Computed values

formula	symmetry	functional	theoretical band gap by HISS [eV]	theoretical excess of the least direct gap over the band gap by HISS [eV]	expt.
CuBS2	I-42d	HISS	3.23	0.00	optical gap = 3.61 eV (at an unstated temperature, by diffuse reflectance, on a powder)
CuBSeS	Pna21	HISS	3.31	0.31	-